Calculations on HAlTeO5 [C2/c, no. 15] with DFT-PBEsol yield a volume of 11.6 Å³ per atom.
With DFT (LDA), we obtain for Bi2SSe2 [C2/m, no. 12] (at p = 0.5 GPa) (remark: doubtful) a hole mass (harmonic mean over directions) of 0.648 m_e.
With HSE06+BSE, we obtain for Gd2TaNbO8 [P2] a reflectance at 589 nm of 13.63 % and a refractive index at 589 nm of 2.171.
Calculations on W5Se6Te4 [P-3m1, no. 164] (with the lattice vectors of Pt5Se6Te4) with rVV10 yield an elastic constant C33 of 111.9 GPa, an elastic constant C44 of 52.62 GPa and a Poisson's ratio (Hill average) of 0.329.
With DFT (r2SCAN), we obtain for IrCo2PdGa4 [C2, no. 5] a volume of 13.2 Å³ per atom.
Calculations on Fe4CoAl2 [R-3m] (at 2 GPa) with CHGNet 0.3.0 (machine-learned potential) yield a volume of 11.5 Å³ per atom.
With DFT (r2SCAN), we obtain for Al6C3N2 [R-3m] a formation energy of -0.67 eV per atom.
As measured, C6H7N3OS (P21/c) has a volume of 10.95 Å³/atom (293 K, diffraction). Calculations on C6H7N3OS [P21/c] with DFT (LDA) yield a volume of 9.6 Å³ per atom.
With DFT-PBEsol, we obtain for Au2InSb [P-1, no. 2] a formation energy of -0.13 eV per atom.
Calculations on Sc6C3N2 [R-3m] with DFT (r2SCAN) yield a formation energy of -1.02 eV per atom.
With DFT-PBEsol, we obtain for ScAg5 [C2/m, no. 12] (-1% isotropic strain within the (010) plane) a volume of 17.2 Å³ per atom.
With rVV10, we obtain for C16H48Ge4Tl2P2 [P-1, no. 2] (remark: doubtful: the cell isn't fully relaxed) an electron effective mass of 0.55 electron masses.
Calculations on CaAsO3 [R-3, no. 148] with DFT (r2SCAN) yield an onset of strong absorption (10 per μm) of 2.422 eV, a reflectance at 589 nm of 22.53 %, a refractive index at 589 nm of 2.807, an extinction coefficient at 589 nm of 0.003, a refractive index at 193 nm of 2.423 and an extinction coefficient at 193 nm of 0.684.
Calculations on RbAg3I6 [Cmmm, no. 65] with OFR2 yield a density of states within about 0.2 eV of the Fermi level of 0.405 states/eV per atom.
With hybrid DFT (HSE06), we obtain for Pb6CdSnSe8 [P2/m, no. 10] a volume of 28.3 Å³ per atom.
With DFT-PBEsol, we obtain for W2Co3NiSi6 [R3m] a formation energy of -0.30 eV per atom.